Calculated properties

zinc-blende MgTe, +1.6% uniaxial strain along [001]; DSH; theoretical minimum direct band gap: 3.669 eV; vs measured: unstrained MgTe (F-43m): band gap = 3.6 eV
Pb6SSe5 in C2/m, #12, +1% biaxial strain in the (100) plane, other dimensions held; HSE06; theoretical minimum direct band gap: 0.875 eV; elastic strain energy: 2.054 meV/atom; average in-plane normal stress (+ tensile, − compressive): 1.114 GPa
SrAlGaB2O7 in R3, -3% biaxial strain in the (0001) plane; LDA; theoretical minimum direct band gap: 4.250 eV
Al5AsSb4 in I-4, #82, at 0.5 GPa; HSE06; theoretical minimum direct band gap: 2.228 eV
magnesium mercury oxide MgHgO2 in R-3m, #166, at 8 GPa; HSE06; theoretical minimum direct band gap: 3.556 eV
barium gold oxide BaAu2O2 in I4_1/amd, #141; DD-r2SCANH; theoretical minimum direct band gap: 3.050 eV
rubidium yttrium sulfide RbYS2 in R3m, #160; DD-RSH-CAM; theoretical minimum direct band gap: 4.774 eV
SrYAgSSe2 in Cmcm, #63; HSE06; theoretical minimum direct band gap: 2.693 eV
Li3LaAs2 in P-3m1; r2SCANh; theoretical minimum direct band gap: 1.600 eV
platinum nitride PtN2 in Pa-3, #205, +1.6% biaxial strain in the (001) plane; LDA; theoretical minimum direct band gap: 1.306 eV
Pb5S4Te in P3m1; HSE06; theoretical minimum direct band gap: 1.312 eV
Mg4Si3GeN8 in P1, #1, +2.4% uniaxial strain along [010]; HSE06; theoretical minimum direct band gap: 5.356 eV